DFT results

formula	symmetry	case	method	remark	result	observed
Ba2ZnWO6 (barium zinc tungstate)	Fm-3m, cubic	r²SCAN-relaxed geometry	r2SCANh	-	calculated bandgap energy 4.3 eV	-
rock-salt LiCl	Fm-3m	-	rev-vdW-DF2	-	elastic constant C33 61.2 GPa; elastic constant C44 26.2 GPa; elastic constant C66 26.2 GPa	C44 = 24.9 GPa (300 K)
LiYF4 (YLF)	I41/a, tetragonal	-	DFT (PBEsol)	-	enthalpy of formation -3.8 eV atom⁻¹	-
orthorhombic yttrium orthoferrite	-	-	BLYP	-	maximum phonon frequency at Γ with the non-analytical term correction 530 cm^-1	-
rhombohedral antimony	R-3m, rhombohedral	-	DFT (PBE)	-	calculated bandgap energy 0.0 eV	Sb (amorphous): band gap = 0.1 eV
KNb3O8	Cmcm	on the r2SCAN structure	G₀W₀@r2SCAN	-	calculated minimum direct energy gap 4.80 eV	-
L10 platinum manganese	-	-	OFR2	in its own antiferromagnetic order	magnetic moment per atom 0.0 μB per atom	-
Zr5Ge3	P63/mcm, hexagonal	-	r2SCAN+rVV10	-	enthalpy of formation -0.9 eV atom⁻¹	-
CsGeI3 (cesium germanium iodide)	R3m, rhombohedral	-	rev-vdW-DF2	-	calculated minimum direct energy gap 0.80 eV	band gap = 1.6 eV
dwornikite (NiSO4·H2O)	-	-	rev-vdW-DF2	-	isotropic modulus of rigidity 33.4 GPa; Young's modulus (isotropic average) 86.4 GPa; ν (polycrystalline) 0.293; elastic constant C11 170 GPa; elastic constant C12 70.1 GPa; elastic constant C13 42.2 GPa	-
Ca4GdO(BO3)3	Cm	-	r2SCANh	-	calculated minimum direct energy gap 5.94 eV	-
211 MAX phase Ta2AlC	-	-	rev-vdW-DF2	-	bulk modulus 199 GPa	bulk modulus = 251 GPa (by compression in a diamond-anvil cell)
Rb5Li6B11O22	C2	-	rVV10	-	cell volume per atom 12 Å³/atom	volume = 12.34 Å³/atom (153 K, diffraction)
wurtz-kesterite Li2ZnSnSe4	-	-	LAK	-	enthalpy of formation -0.9 eV atom⁻¹	-
CsSnI3	Pnma	-	DFT (r2SCAN)	it relaxed far from the starting structure	calculated bandgap energy 0.8 eV	-
rock-salt lutetium nitride	-	-	HSE06+D3	-	enthalpy of formation -2.1 eV atom⁻¹	formation enthalpy = -339 kJ/mol (rock salt)